Calculated properties

[PET-MAD-S 1.6 (machine-learned potential)] SrCu2O3 in Cmmm, -2.4% biaxial strain in the (010) plane: strain energy = 9.076 meV atom⁻¹, average in-plane stress (tensile positive) = -4.813 GPa
[DFT (PBEsol)] LuTaO₄ (lutetium tantalate) in Cmmm, No. 65 (remark: doubtful): cell volume per atom = 13 A^3/atom [lab value: LuTaO4 (P2/c): volume = 11.92 Å³/atom (diffraction)]
[SCAN] WSe₂ (tungsten diselenide), sheet: ionization potential (IP) = 5.3 eV
[rigid-ion Morse (force field)] wurtzite ZnO in P63mc, -0.75% biaxial strain in the (0001) plane: strain energy = 0.794 meV atom⁻¹, average in-plane stress (tensile positive) = -1.478 GPa
[DFT (r2SCAN)] tetragonal strontium magnesium tungstate, under biaxial strain of -1% in the (001) plane (remark: without LO-TO splitting): highest phonon wavenumber at q = 0 (without LO–TO splitting) = 861 1/cm [lab value: unstrained Sr2MgWO6 (I4/m): highest zone-centre phonon = 857 cm⁻¹ (powder, Raman)]
[DFT (PBE)] Sc3GaC in Pm-3m: calculated band gap E_g = 0.0 eV
[DFT (PBEsol)] Sr2ScTaO6 in C2/m (remark: doubtful): harmonic mean of the directional hole effective masses = 2.178 m₀
[DFT (PBEsol)] YSc3InN5 in R3m, +1.5% shear strain between [1-100] and [0001]: nearest-neighbor distance averaged over all atoms = 2.258 Å, minimum first-shell distance around In = 2.275 Å, maximum first-shell In–neighbour separation r_max = 2.346 Å